## Cu3Ni3In2Sb2 (Pmm2)
DFT-PBEsol results
cell volume per atom: 15.9 Å3/atom

## trigonal PdNiCo2Sn4 (P-3m1)
DFT-r2SCAN results
remark: doubtful: it includes the strain energy of another functional's geometry
formation energy per atom: -0.13 eV per atom

## trigonal ordered GaSe0.75S0.25 (P3m1), +5.4% [11-20]/[0001] shear strain
PBE+D3(BJ) results
me*: 0.13 m0

## orthorhombic In2GaP3 (Imm2)
DFT-PBEsol results
remark: without LO-TO splitting
top zone-centre optical mode: 360 cm^-1

## rhombohedral Fe3SO6 (R3)
DFT (LDA) results
remark: doubtful: it includes the strain energy of another functional's geometry
formation energy per atom: -1.18 eV per atom

## orthorhombic ordered Sc0.625In0.375N (Pmm2), +1.6% [010] uniaxial strain
PW91 results
me*: 0.33 m0

## tetragonal ordered CuIn0.5Al0.5Te2 (I-4)
DFT-PBEsol results
theoretical minimum direct energy gap: 0.513 eV

## trigonal ordered In1.5Al1.5N2Sb (P3m1)
DFT (LDA) results
density of states N(E) averaged over approximately EF ± 0.4 eV: 0.203 states/eV per atom

## orthorhombic ScSn2TaO6 (Pmm2), at the lattice parameters of ScPb2TaO6
DFT-PBE results
mh* (harmonic average over directions): 0.533 m0

## orthorhombic Co3Al2GeO8 (Imm2), -2.25% [100] uniaxial strain
rigid-ion Morse (force field) results
E_strain: 3.470 meV atom⁻¹
uniaxial tensile stress (negative in compression): -5.105 GPa

## fluorite calcium fluoride
PBE+D3 results
remark: without LO-TO splitting
top zone-centre optical mode: 315 cm^-1
experiment: highest zone-centre phonon 323 cm⁻¹ (fluorite, single crystal, 300 K, Raman spectroscopy)

## rhombohedral ordered Ga0.8In0.2As0.4Sb0.6 (R3m)
PET-MAD-S 1.6 (machine-learned potential) results
lowest zone-centre optic mode frequency (negative when imaginary): 32.28 cm^-1

## hexagonal CoFe (P-6m2), +2% [0001] uniaxial strain
DFT-PBE results
remark: doubtful
density of states N(E) averaged over approximately EF ± 0.2 eV: 1.892 states/eV per atom
Fermi-surface average of vF: 2.427 10⁵ m/s
E_strain: 5.905 meV atom⁻¹
uniaxial tensile stress (negative in compression): 8.989 GPa

## cubic ZrAg (Pm-3m)
DFT-PBEsol results
formation energy per atom: -0.01 eV per atom

## monoclinic Bi4CrAl7O18 (P2)
DFT-r2SCAN results
largest local spin magnetic moment μ_spin: 2.860 μB

## defect chalcopyrite CdAl2S4 (I-4)
rev-vdW-DF2 results
cell volume per atom: 22.5 Å3/atom
experiment: volume 22.82 Å³/atom (diffraction)

## ZrSn3S8, sheet
DFT-PBEsol results
valence band maximum below the vacuum level: 6.62 eV

## Nb3CN2 (Immm)
DFT-PBE results
formation energy per atom: -0.90 eV per atom

## tetragonal Ba3TaTi2O9 (P4/mmm), -1.5% [100] uniaxial strain
DFT-PBE results
unit-cell parameter c: 12.36 Å
mass density: 6.844 g/cm3
mean NN distance: 2.166 Å
minimum first-shell distance around O: 1.976 Å
longest O–X distance (X = first-shell neighbor): 2.198 Å
average transverse strain: 0.415 %

## zinc-blende SnC (F-43m)
DFT-PBEsol results
unit cell dimension a: 5.033 Å
mass density: 6.811 g/cm3
mean NN distance: 2.179 Å

## trigonal ordered WS1.25Se0.75 (P3m1), -3% (0001) biaxial strain, out-of-plane dimension fixed
AM05 results
me*: 0.49 m0

## trigonal LiAuB2C2 (P-3m1)
r2SCAN+rVV10 results
density of states N(E) averaged over approximately EF ± 0.2 eV: 0.253 states/eV per atom

## rhombohedral ordered In0.5Ga0.5As0.5Sb0.5 (R3m), +0.75% [11-20] uniaxial strain
DFT (LDA) results
theoretical bandgap energy: 0.00 eV

## O1-nickel dioxide, biaxial ε∥ = +0.75%, (0001) plane
PBE+D3(BJ) results
remark: doubtful
unit-cell parameter c: 4.358 Å